DFT results

Mn5Ga (space group Cmmm), -0.5% biaxial strain in the (001) plane by DFT-PBEsol => longest Ga–X distance (X = first-shell neighbor) 2.937 Å, (001) out-of-plane strain 0.398 %
Pb4Ni2Pt (space group R-3m), at the lattice parameters of PtNi2Sn4 by DFT-PBEsol => density of states N(E) averaged over approximately E_F ± 0.2 eV 0.398 states/eV per atom
VMnCsF6 (space group P-31m) by DFT-r2SCAN (remark: doubtful) => density of states N(E) averaged over approximately E_F ± 0.4 eV 0.434 states/eV per atom, energy relative to the ordered P312 structure 39.63 meV per atom
PdUGe (space group P-62m) by BEEF-vdW => calculated bandgap 0.0 eV
C16H4Br4N4 (space group P-1), +3.6% biaxial strain parallel to (100) by r2SCAN+D4 (remark: doubtful) => reciprocal of the direction-averaged inverse hole effective mass 2.071 m₀
Ta5C3As2 (space group R-3m), on the lattice of Ta5C3P2 by DFT-PBEsol => density of states N(E) averaged over approximately E_F ± 0.2 eV 0.367 states/eV per atom
C5H4F2OS2 (space group C2/c), +1% biaxial strain parallel to (100) by rVV10 => cell volume per atom 13 Å³ per atom
PtTi3S4Te4 (space group P2/m) by r2SCAN+rVV10 => crystal density 5.618 g cm⁻³, mean nearest-neighbour distance 2.539 Å, lattice parameter a 6.462 Å, unit-cell edge length b 3.602 Å, unit-cell parameter c 12.42 Å, lattice parameter β (conventional cell) 91.99 degrees
CsMg3CdBi3 (space group Pmm2) by MACE-MPA-0 (machine-learned potential) (remark: without LO-TO splitting) => maximum zone-center phonon frequency (no LO-TO splitting) 211 cm-1
InAlCuAgTe4 (space group I-4) by DFT-PBEsol => cell volume per atom 30 Å³ per atom
I2Br (space group C2) by DD-r2SCANH (remark: doubtful: differences from other cells or methods may come from unequal k-meshes, smearings or other settings) => calculated bandgap 2.2 eV
8H-ZnS, +2.4% biaxial strain parallel to (11-20) by MACE-MPA-0 (machine-learned potential) => cell volume per atom 21 Å³ per atom [measured: unstrained ZnS (8-layer polytype, P63mc): volume 19.71 Å³/atom (diffraction)]
Pt3W2 (space group I4/mmm), at the lattice parameters of V2Pt3 by DFT-r2SCAN => density of states N(E) averaged over approximately E_F ± 0.2 eV 0.743 states/eV per atom
W2Ta (space group Fd-3m) by PET-OMat-S (machine-learned potential) => formation energy 0.1 eV/atom
Re4Ta3Si (space group Pmmm), at the lattice parameters of V3Re4Si by DFT-HSE06 => calculated bandgap 0.0 eV
GaInCu2Te4 (space group Fmm2) by DFT-r2SCAN => cell volume per atom 29 Å³ per atom
Zn6SSe2Te3 (space group Pm), +3% biaxial strain in the (001) plane by HSE06@PBE => calculated min. direct gap 1.768 eV
NaNi2Ga (space group P63/mmc) by SevenNet-l3i5 (machine-learned potential) => G_H 21.30 GPa, VRH Young's modulus 55.80 GPa, elastic tensor component C11 171.5 GPa, elastic tensor component C12 82.64 GPa, elastic tensor component C13 -5.97 GPa, elastic tensor component C33 58.49 GPa
SnTl3Ag2Zr2 (space group Fmmm) by SevenNet-0 (machine-learned potential) => wavenumber of the lowest-lying optical phonon at the Brillouin zone centre (negative if imaginary) 10.91 cm-1
Sc2CdSiO6 (space group R3) by DFT-PBEsol (remark: doubtful) => reciprocal of the direction-averaged inverse hole effective mass 3.390 m₀
Cu3Li4 (space group I4/mmm) by PET-OMat-S (machine-learned potential) (remark: without LO-TO splitting) => maximum zone-center phonon frequency (no LO-TO splitting) 370 cm-1
Y2SrS3 (space group P-3m1), P-3m1 site ordering, fraction of unlike pairs = 33% by DFT-HSE06 => density of states N(E) averaged over approximately E_F ± 0.4 eV 0.279 states/eV per atom
alpha-UH2O4, +3% equibiaxial strain in (100), other strain components zero by DSH => calculated bandgap 6.2 eV
AlW4Ti5 (space group P4/mmm) by PET-OMAD-S (machine-learned potential) => formation energy -0.1 eV/atom
Ni4Y2MgSi3 (space group P-4m2), +1.5% equibiaxial strain in (110), other strain components zero by DFT-HSE06 => calculated bandgap 0.0 eV
NbTa5Si4 (space group P4/m) by DFT-r2SCAN => density of states N(E) averaged over approximately E_F ± 0.2 eV 0.553 states/eV per atom
ZnHg2CdS4 (space group P3m1) by DFT-PBEsol => lattice parameter a 4.047 Å, unit-cell parameter c 13.37 Å, crystal density 6.190 g cm⁻³, mean nearest-neighbour distance 2.455 Å
V2LiNaSe3S (space group C2/m), +3% biaxial strain parallel to (001) by DFT-PBEsol => cell volume per atom 18 Å³ per atom
Pt (space group R-3m), +1% biaxial strain in the (0001) plane by DFT-r2SCAN => calculated bandgap 0.0 eV [measured: unstrained Pt (Fm-3m): band gap 0 eV (a metal, no gap)]
CrW2TiN4 (space group P3m1), P3m1 site ordering, fraction of unlike pairs = 4% by v2-sregTM => density of states N(E) averaged over approximately E_F ± 0.4 eV 0.546 states/eV per atom, spin polarisation of the electronic states near the Fermi level 19.69 %, largest on-site spin moment 1.916 μB
CaIn2GeO6 (space group R3), R3 order with 80% unlike pairs by RPA@r2SCAN => energy difference ΔE with respect to the R-3 arrangement having 40% dissimilar-atom pairs -36.45 meV per atom
Li3Ag5 (space group P4/mmm) by DFT-r2SCAN => formation energy 0.0 eV/atom